## Ge13Si [R3m]
r2SCAN results
cell length a: 4.000 Å
c-axis length: 68.53 Å

## chalcopyrite CuInSe₂(110) slab, 6.1 Å film
PBEsol results
VBM depth below vacuum: 5.1 eV
expt.: CuInSe2 (I-42d): ionisation energy = 5.65 eV (single crystal, (011) face, photoelectron spectroscopy)

## rock-salt LaTe [#225], Cl_Te center, 1 in 16
rSCAN results
remark: doubtful: it includes the strain energy of another functional's geometry
substitution energy: 0.4 eV

## tetragonal ordered Si₀.₅Sn₀.₂₅Ge₀.₂₅ [#115]
PW91 results
V/N: 25 Å^3/atom

## fcc Ir [#225], Nᵢ (q = 0) center, 27-atom cell, from the pure elements
PET-OMat-S (machine-learned potential) results
E_f: 3.1 eV

## monoclinic ordered Ga₀.₅Al₀.₅As₀.₅Sb₀.₅(010) slab [#8], 4.2 Å film
PBE results
VBM depth below vacuum: 5.3 eV

## tetragonal FeB (iron boride) [#141]
PET-OMat-S (machine-learned potential) results
V/N: 8 Å^3/atom
expt.: FeB (Pnma): volume = 8.23 Å³/atom (300 K, diffraction)

## VMo4 [Fmmm]
PBE results
near-Fermi-level density of states (DOS, window half-width ≈ 0.2 eV): 0.557 states/eV per atom

## hexagonal CaNi₂Si (calcium nickel silicide) [#194], Cu_Ni center, 1 in 16
PBEsol results
near-Fermi-level density of states (DOS, window half-width ≈ 0.4 eV): 0.532 states/eV per atom

## trigonal Cr₂C (chromium carbide) [#164]
PBE results
remark: doubtful: it includes the strain energy of another functional's geometry
enthalpy of formation: 0.0 eV atom⁻¹

## rhombohedral NaBiSeTe [#160]
HSE06 results
theoretical lowest direct band-gap energy E_dir: 1.911 eV

## ordered MgI₀.₂₅Br₁.₇₅, 2D form
HSE06@PBE results
theoretical band gap: 5.6 eV

## monoclinic NbW₃S₃Se₄Te [#8]
LDA results
enthalpy of formation: -0.7 eV atom⁻¹

## monoclinic YInSc₅N₇ (yttrium indium scandium nitride) [#8]
BLYP results
remark: doubtful: it includes the strain energy of another functional's geometry
enthalpy of formation: -1.5 eV atom⁻¹

## monoclinic InGaS₃ (indium gallium sulfide) [#9]
HSE06@PBE results
theoretical lowest direct band-gap energy E_dir: 2.310 eV
expt.: InGaS3 (P61): band gap = 2.73 eV (imaging spectroscopic ellipsometry)

## theta-TaN [#187]
LDA results
V/N: 10 Å^3/atom
expt.: volume = 10.78 Å³/atom (diffraction)

## sulvanite-type Cu₃TaS₄
PBE results
cell length a: 5.555 Å
crystallographic density Dx: 4.841 g/cm^3
mean nearest-neighbor separation: 2.341 Å
S–neighbour distance averaged over the 4 closest atoms: 2.363 Å
expt.: a = 5.514 Å (powder)

## hexagonal ordered W₀.₅Mo₀.₅SeTe [#187], P_Se center, 1 in 8
rev-vdW-DF2 results
cell length a: 3.423 Å
c-axis length: 13.31 Å
average distance from the impurity site to the 3 nearest atoms: 2.440 Å
change in average atomic volume: -1.515 %

## CoFe, (010) film, about 10 Å thick ({110} on the underlying cubic axes)
PBEsol results
work function: 5.0 eV

## tetragonal ordered Hf₀.₅Ti₀.₅N(110) slab [#123], 8.8 Å film
r2SCAN results
γ_surf: 1.6 J m-2

## RuFe intermetallic, slab model of the (110) surface, about 8 Å thick, with Rh for the outermost Ru
PBE results
mean nearest-neighbor separation: 2.542 Å
vertical height h between the lowest and highest atoms: 6.521 Å
substituent–host NN distance in the slab: 2.517 Å

## hexagonal NbS₂ (niobium sulfide) [#194], Sᵢ (q = 0) center, 24-atom cell
LDA results
remark: doubtful
near-Fermi-level density of states (DOS, window half-width ≈ 0.4 eV): 0.437 states/eV per atom

## tetragonal KAg₂AsO₄(100) slab [#121], 14.7 Å film
PBE+D3 results
theoretical band gap: 0.5 eV

## rhombohedral ordered GaAl₀.₂₅In₀.₇₅O₃ [#146]
LDA results
average electron effective mass: 0.20 m0